Calculated properties

| Compound | Space group | Method | Result | experimental value |
|---|---|---|---|---|
| L12 AlCu3 | Pm-3m | PET-OMAD-S (machine-learned potential) | shear modulus (VRH average) 51.25 GPa; modulus of elasticity (Hill average) 136.7 GPa; ω_max(Γ) of the simulation cell 288.7 cm-1; mixing energy relative to Cu and Al in the Fm-3m structure -188.8 meV atom⁻¹; ν (Hill average) 0.333; polycrystalline P-wave velocity 5.207 km/s | AlCu3 (bcc, Im-3m): Young's modulus = 81.4 GPa (polycrystal, 873 K) |
| aluminum nitride (AlN) | F-43m | DFT (PBE) | shear modulus (VRH average) 120.6 GPa; modulus of elasticity (Hill average) 299.8 GPa; C11 283.0 GPa; C12 149.8 GPa; C44 179.4 GPa; ω_max(Γ) of the simulation cell 696.3 cm-1 | AlN (P63mc): shear modulus = 135 GPa (isotropic average of measured elastic constants); AlN (hexagonal, P63mc): Young's modulus = 350 GPa (ceramic) |